Calculated properties

Q: What does PBE give for a sheet of 3R-MoSSe in R3m (4 layers) (remark: doubtful)?
A: The work function φ is 3.5 eV.

Q: What does MACE-MPA-0 (machine-learned potential) give for W$_{2}$CoB$_{2}$ in No. 71?
A: The formation energy per atom is -0.5 eV atom⁻¹.

Task: estimate the PBE+D4 result for an ordered KCl$_{0.5}$Br$_{0.5}$(11$\bar{2}$0) slab in No. 166 (thickness t = 9.2 Å).
Answer: E$_{vac}$ − E$_{VBM}$ 5.7 eV

Q: What does PBEsol give for ordered TlGaSe$_{0.5}$TeS$_{0.5}$ in No. 6?
A: The average distance between Te and its 2 nearest neighbours is 2.643 Å and the average distance between S and its 2 nearest neighbours is 2.326 Å.

Task: estimate the PBE0 result for a TiGeO$_{4}$(010) slab in No. 65 (thickness t = 12.9 Å).
Answer: calculated E$_{gap}$ 3.7 eV

Q: What does r2SCAN give for HgMgZn$_{4}$S$_{4}$Se$_{2}$ in No. 8?
A: The V/N is 22 A^3/atom.

Q: What does r2SCAN give for the (11-20) surface of TaMoC2 in P-6m2 (4.4 Å film)?
A: The surface energy is 3.2 J m⁻².

Q: What does rev-vdW-DF2 give for SnSb$_{2}$Te$_{4}$ in No. 166 (remark: doubtful: the gap is so narrow that the bands may be crossed or inverted)?
A: The calculated direct band gap is 0.067 eV.

Task: estimate the PBE result for a substitutional germanium impurity at the antimony site (GeSb) in permingeatite (Cu$_{3}$SbSe$_{4}$) (1 out of 4).
Answer: substitution energy -0.6 eV

In experiments on bulk ZrO2 (monoclinic, P21/c), the smallest direct gap is 5.3 eV (electron energy loss spectroscopy).
Task: estimate the HSE06@PBE result for a monoclinic zirconium dioxide(010) slab (thickness t = 5.2 Å).
Answer: calculated direct band gap 3.652 eV

Task: estimate the PET-OMat-S+D3(BJ) (machine-learned potential) result for Hf4ZrSe10 in P-3m1.
Answer: formation energy per atom -1.3 eV atom⁻¹

Task: estimate the MACE-MPA-0 (machine-learned potential) result for Nb2CN in R-3m.
Answer: V/N 11 A^3/atom

Q: What does PBE+D3(BJ) give for ZrSnS$_{2}$Se$_{2}$ in No. 8?
A: The mean layer spacing is 5.895 Å.

Task: estimate the PBE result for a HfWVC$_{3}$(11$\bar{2}$0) slab in No. 156 (thickness t = 6.3 Å).
Answer: work function φ 3.9 eV

Task: estimate the WC result for a neutral titanium antisite on the platinum site (TiPt) in TiPtSi in No. 216 (supercell of 24 atoms) (remark: doubtful).
Answer: net μ$_{spin}$ per cell 4 μB

In the lab, AuZn (Pm-3m) shows a volume of 15.48 Å³/atom (diffraction).
Q: What does PBE give for B2 AuZn in Pm-3m?
A: The V/N is 16 A^3/atom.